Calculated properties

trigonal NbHf4 (P-3m1), under 1 GPa pressure | LDA | lattice constant a 3.128 Å | cell length c 23.76 Å | density 13.31 g cm⁻³ | mean nearest-neighbour distance 2.943 Å | distance from niobium to the closest atom in its first coordination shell 2.674 Å | longest Nb–neighbour distance in the first coordination sphere 3.128 Å
Ti5Sn3 (P63/mcm), +1.2% biaxial strain in the (0001) plane | PBE | density of electronic states g(E) within roughly 0.4 eV on either side of the Fermi level 0.972 states/eV per atom | strain energy per atom 4.192 meV per atom | mean in-plane normal stress in the tension-positive convention 3.096 GPa
tetragonal BiLi4Ag2Sb (P4/nmm), [100] axis strained uniaxially by -0.5% | LDA | density of electronic states g(E) within roughly 0.4 eV on either side of the Fermi level 0.168 states/eV per atom | strain energy per atom 0.136 meV per atom | uniaxial stress σ (positive in tension) -0.357 GPa
pyrochlore lutetium titanate (Fd-3m), under 2 GPa pressure | PBEsol | electron effective mass 0.94 m0
HfTaS2Te2, sheet | PBEsol | density of electronic states g(E) within roughly 0.2 eV on either side of the Fermi level 0.512 states/eV per atom
orthorhombic ScB5P6 (Amm2) | GFN1-xTB (tight binding) | volume 15.4 A^3/atom
tetragonal Ni9Fe2Mn (P4/mmm) | MACE-MPA-0 (machine-learned potential) | E_form -0.11 eV atom⁻¹
monoclinic Si5GeN8 (Cc) | rSCAN | calculated E_g 4.67 eV
cubic Cr4InAuSe8 (F-43m) | PBEsol | density 6.387 g cm⁻³ | mean nearest-neighbour distance 2.510 Å | lattice constant a 10.62 Å | mean bond length between the Se site and its 4 nearest neighbours 2.525 Å
trigonal Al3PAs2 (P3m1) | GFN1-xTB (tight binding) | volume 21.5 A^3/atom
Sr2ZrTiO6 (P4/mmm) | r2SCAN (remark: doubtful: it includes the strain energy of another functional's geometry) | E_form -3.52 eV atom⁻¹
CeCu2Ge2 (I4/mmm) | SCAN (remark: doubtful) | density of electronic states g(E) within roughly 0.2 eV on either side of the Fermi level 1.033 states/eV per atom | spin polarization near E_F 76.40 %
tetragonal PbZrBa2O6 (P4/mmm) | PBEsol (remark: doubtful) | hole eff. mass (directional harmonic avg.) 0.838 m0
B2NP (R3m) | PBEsol (remark: doubtful: the result may have an error that comes from the set-up or the analysis) | average distance from the B site to its first coordination shell 1.698 Å
fcc calcium (Fm-3m) | SCAN | volume 42.7 A^3/atom [experiment: volume 43.34 Å³/atom (diffraction)]
cubic RbCsO (F-43m), (001) plane strained biaxially by -0.5% | PBEsol (remark: without LO-TO splitting) | highest-frequency Γ mode without LO–TO splitting 159 cm⁻¹
monoclinic SnHfCl8 (P2), [100] axis strained uniaxially by -3% | PET-MAD-S 1.6+D3(BJ) (machine-learned potential) | strain energy per atom 2.898 meV per atom | uniaxial stress σ (positive in tension) -1.145 GPa
trigonal SnSi3O8 (P3) | SevenNet-0 (machine-learned potential) | volume 18.0 A^3/atom
hexagonal SiSn (P63mc) | HSE06@PBE | calculated E_g 0.61 eV
monoclinic W2NbTa (Pm) | PET-OMat-S (machine-learned potential) | volume 17.1 A^3/atom
GaAlSb2 (P-4m2) | HSEsol | calculated E_g 1.36 eV
rhombohedral CoCdTe2 (R3m) | optB88-vdW (remark: not the ground state) | volume 29.4 A^3/atom
orthorhombic Nb2AlScO8 (C222), (010) plane strained biaxially by +1.2% | r2SCAN | volume 12.4 A^3/atom
SnCuO2, 2D sheet, -0.8% in-plane uniaxial strain perpendicular to the shortest lattice vector | optB86b-vdW (remark: doubtful) | electron work function 5.39 eV
rutile manganese dioxide, uniaxial ε_[001] = +2%, ε_⊥ = 0 | revPBE | density of electronic states g(E) within roughly 0.2 eV on either side of the Fermi level 0.161 states/eV per atom | maximum site-projected spin moment 2.468 μB [experiment: unstrained MnO2 (P42/mnm): ordered moment 2.34 μB (for Mn)]
CsSbP2 (Fd-3m) | LDA | calculated E_g 0.00 eV
trigonal CSi3 (P3m1) | PBEsol | density 2.756 g cm⁻³ | mean nearest-neighbour distance 2.020 Å | lattice constant a 3.369 Å | cell length c 5.900 Å | mean bond length between the C site and its 4 nearest neighbours 1.991 Å
MoRuN2 (Pnnm) | PBE | lattice constant a 4.923 Å | unit-cell parameter b 5.621 Å | cell length c 2.866 Å | density 9.424 g cm⁻³ | mean nearest-neighbour distance 2.154 Å
BaTa3O6 (R3m) | PBE | volume 12.7 A^3/atom
tetragonal Zr4CaSrSn2O12 (I4/mmm) | LDA | electron effective mass 0.46 m0
rhombohedral bismuth (R-3m) | SCAN (remark: doubtful) | density of electronic states g(E) within roughly 0.4 eV on either side of the Fermi level 0.135 states/eV per atom
MnS2 (Fd-3m), spins ferromagnetic | PBE | net magnetization 0.94 Bohr magnetons per atom